PET-MAD-S 1.6 (machine-learned potential) run on VPt2 [I4/mmm] finished: mean atomic volume = 14.7 A^3/atom [experimental value: VPt2 (Immm): volume 14.39 Å³/atom (diffraction)]
LDA run on ZrTi2Pd [P4/mmm] finished: density of states N(E) averaged over approximately EF ± 0.2 eV = 0.920 states/eV per atom, Fermi-surface average of vF = 2.925 10⁵ m/s
MS-B86bl run on V3Li [Cmmm] finished: density of states N(E) averaged over approximately EF ± 0.2 eV = 1.037 states/eV per atom, Fermi-surface average of vF = 2.966 10⁵ m/s
PBEsol run on RbYS₂ [P6₃/mmc, #194], biaxial ε∥ = +2.25%, (101̄0) plane (remark: without LO-TO splitting) finished: highest optical phonon frequency at Γ = 302 cm-1
PET-OMat-S (machine-learned potential) run on MoAlB₄ [P6/mmm, #191], uniaxial strain ∥ [11̄00]: -1.6% finished: lowest q = 0 optical phonon frequency ν_opt (minus sign if imaginary) = 145.3 cm-1
r2SCAN run on Pd₃NiSi₂ [P4̄m2, #115] finished: calculated density = 8.240 g/cc, mean NN distance = 2.410 Å, a = 3.993 Å, lattice parameter c = 5.488 Å, average Pd-site bond length (4 nearest neighbors) = 2.437 Å
SevenNet-l3i5 (machine-learned potential) run on K₂NaInBr₄ [P2/m, #10] finished: polycrystalline shear modulus in the Voigt-Reuss-Hill approximation = 6.22 GPa, modulus of elasticity (Hill average) = 16.53 GPa, Poisson's ratio (Voigt–Reuss–Hill average) = 0.328, polycrystalline longitudinal elastic wave velocity vl = 2.793 km/s, transverse acoustic velocity vT in polycrystalline form = 1.414 km/s, Debye temperature from elastic constants = 143.3 K
r2SCAN run on wolframite-type scandium niobate [P2/c, #13], ε = +2% along [001], all other strain components zero finished: calculated band gap = 3.90 eV [experimental value: unstrained ScNbO4 (monoclinic wolframite-type, P2/c): band gap 4.8 eV (powder, UV-vis diffuse reflectance)]
r2SCAN run on WRh₂Cu [Fmmm, #69] finished: density of states N(E) averaged over approximately EF ± 0.4 eV = 0.447 states/eV per atom
HSE06+BSE run on hexagonal lanthana, ε = +3% along [112̄0], all other strain components zero (remark: doubtful) finished: binding energy of the first direct exciton = 0.518 eV, refractive index at λ = 589 nm from the Bethe–Salpeter equation = 2.199 [experimental value: unstrained La2O3 (P-3m1): refractive index 1.89 (at 2000 nm)]
SCAN+rVV10 run on BeCu₂Br₄ [I4̄2m, #121] finished: directional harmonic mean hole mass ⟨1/mh*⟩⁻¹ = 1.247 mₑ
PBEsol run on Ca₂HgF₆ [Immm, #71] finished: mean atomic volume = 13.6 A^3/atom
RPA@r²SCAN run on MgSc₂SiO₆ [R3̄, #148] finished: heat of formation = -3.34 eV/atom
PET-OMat-S (machine-learned potential) run on indium monosulfide (InS) [F4̄3m, #216] (remark: doubtful: it includes the strain energy of another functional's geometry) finished: relative total energy (R3̄m phase taken as zero) = 260.8 meV/atom
HSE06 run on scheelite-type LuVO4 [I41/a], +1% biaxial strain in the (110) plane finished: calculated minimum direct band gap = 4.124 eV [experimental value: unstrained LuVO4 (I41/amd): band gap 3.8 eV (single crystal)]
HISS run on TiTa₄ [R3̄m, #166], -3.6% equibiaxial strain in (0001), other strain components zero (remark: without LO-TO splitting) finished: highest optical phonon frequency at Γ = 212 cm-1